| formula | space group | theory | result | expt. |
|---|---|---|---|---|
| HfBa₄O₆ | R3̄c, #167 | HSE06 hybrid DFT | calculated direct gap Eg^dir 4.51 eV; calculated band-gap energy (incl. SOC) 4.50 eV | - |
| SrGeO₃ (strontium germanate) | P1̄, #2 | HSE06 hybrid DFT | calculated direct gap Eg^dir 5.11 eV | SrGeO3 (cubic perovskite, Pm-3m): smallest direct gap = 3.5 eV |
| InBa₂O₃I | P4/nmm, #129 | HSE06 hybrid DFT | calculated direct gap Eg^dir 2.92 eV | - |
| Lu3ScO6 | R-3 | r2SCAN meta-GGA | calculated direct gap Eg^dir 4.77 eV | - |
| As2Te2S | R-3m | HSE06 hybrid DFT | calculated direct gap Eg^dir 1.07 eV | - |
| AlSe (aluminum monoselenide) | P6₃/mmc, #194 | HSE06+D3 | calculated direct gap Eg^dir 3.05 eV; crystallographic density Dx 3.68 g/cc; energy relative to competing phases 40 meV per atom | - |
| ordered LiTa₀.₅Nb₀.₅O₃ | R3, #146 | HSE06 hybrid DFT | calculated direct gap Eg^dir 5.22 eV; crystallographic density Dx 6.06 g/cc; energy relative to competing phases 2 meV per atom | - |
| ordered In₀.₂₅Ga₀.₇₅N | Cm, #8 | r²SCANh | calculated direct gap Eg^dir 2.11 eV; calculated band-gap energy (incl. SOC) 2.11 eV; crystallographic density Dx 6.43 g/cc; energy relative to competing phases 56 meV per atom | In0.25Ga0.75N (alloy, P63mc): band gap = 2.55 eV (film, 105 nm, 295 K, optical transmission) |
| GaBe₂CuTe₄ | I4̄2m, #121 | r²SCANh | calculated direct gap Eg^dir 2.35 eV; crystallographic density Dx 5.53 g/cc; energy relative to competing phases 18 meV per atom | - |
| AlGeTe₃ | P3̄1m, #162 | HSE06 hybrid DFT | calculated direct gap Eg^dir 1.81 eV | - |
| La2OSe2 | P21/c | HSE06 hybrid DFT | calculated direct gap Eg^dir 3.01 eV | - |
| CuInTeS | Cc | HSE06 hybrid DFT | calculated direct gap Eg^dir 1.05 eV | - |
| AgMgGaTe3 | C2221 | HSE06 hybrid DFT | calculated direct gap Eg^dir 1.78 eV; calculated band-gap energy (incl. SOC) 1.55 eV | - |
| GdLiO₂ | Pnma, #62 | HSE06 hybrid DFT | calculated direct gap Eg^dir 5.98 eV | - |
| Mg2Te3O8 | C2/c | HSE06 hybrid DFT | calculated direct gap Eg^dir 4.96 eV; crystallographic density Dx 4.84 g/cc; energy relative to competing phases -28 meV per atom | - |
| CaIrO3-type magnesium metasilicate | - | r2SCAN meta-GGA | calculated direct gap Eg^dir 6.02 eV | MgSiO3 (enstatite, Pbca): band gap = 8.8 eV (300 K, normal-incidence specular reflectance) |
| V₂PdO₆ | P1̄, #2 | r²SCAN+U | calculated direct gap Eg^dir 1.48 eV | - |
| In₂PbO₅ | Pnma, #62 | HSE06 hybrid DFT | calculated direct gap Eg^dir 1.56 eV | - |
| tetragonal BaO2 | I4/mmm | r²SCANh | calculated direct gap Eg^dir 3.50 eV; calculated band-gap energy (incl. SOC) 3.49 eV; crystallographic density Dx 5.68 g/cc; energy relative to competing phases -233 meV per atom | density = 5.43 g/cm³ (tetragonal) |
| ScMnO₃ | P2₁/c, #14 | HSE06 hybrid DFT | calculated direct gap Eg^dir 2.90 eV | - |
| Ga2TeS2 | I41md | HSE06 hybrid DFT | calculated direct gap Eg^dir 3.16 eV | - |
| α-potassium nitrate | - | HSE06 hybrid DFT | calculated direct gap Eg^dir 4.96 eV | - |
| AgCuHgSnS4 | I-4 | HSE06 hybrid DFT | calculated direct gap Eg^dir 0.93 eV; calculated band-gap energy (incl. SOC) 0.93 eV; crystallographic density Dx 5.54 g/cc; energy relative to competing phases 0 meV per atom | - |
| hydrogen bromide phase III | - | HSE06 hybrid DFT | calculated direct gap Eg^dir 5.91 eV; calculated band-gap energy (incl. SOC) 5.81 eV | - |